[r²SCAN] Y6MnBi2 in P-62m: bulk modulus B = 55 GPa
[r2SCAN+rVV10] rhombohedral Bi2Te3 in R-3m: area-normalized exfoliation energy = 18.6 meV/Å², isolated-layer ionization energy IE (work function if metallic) = 5.635 eV, net sheet magnetisation of a free-standing layer = 0 μB per nm², computed difference between the minimum direct gap and the fundamental band gap of the freestanding monolayer = 0.19 eV, computed ΔE_g (free-standing 1L − bulk) = 0.61 eV
[r2SCAN+rVV10] Tl2CdBr2Cl2 (010) surface in #40: E_vac − E_VBM = 6.27 eV
[r²SCAN] nickel monoxide in #131, non-spin-polarized: computed bandgap energy = 0.00 eV [measured: NiO (phase not stated): band gap = 3.7 eV (from high-temperature measurements, conductivity and photoconductivity)]
[r²SCAN] Pr17Dy6ScO36 in P1: average volume per atom = 16.8 A^3/atom
[HSE] Tl2TeS4 in #14: computed smallest direct band-gap energy E_g,dir = 1.38 eV
[r²SCAN] La2Au in #62: bulk modulus B = 46 GPa
[r2SCAN+rVV10] ZrSnSe4 in #44: magnetic moment = 0.00 μB per atom
[RPBE] Pd2AuBi (110) surface in #225: CO adsorption energy (RPBE) = -0.77 eV, COOH adsorption energy (RPBE) = 0.01 eV, difference in adsorption energies ΔΔE_ads(CO − COOH) at the RPBE level = -0.78 eV
[r2SCANh] Mg8InAl15Ge8N32 in I-4: average volume per atom = 11.1 A^3/atom
[r²SCAN] K3NaSn3Se8 in #125: bulk modulus B = 17 GPa
[r2SCAN+rVV10] sodium gadolinium sulfide in #166: magnetic moment = 0.00 μB per atom [measured: saturation moment per atom = 1.8 μB (powder, 0.5 K, SQUID magnetometry)]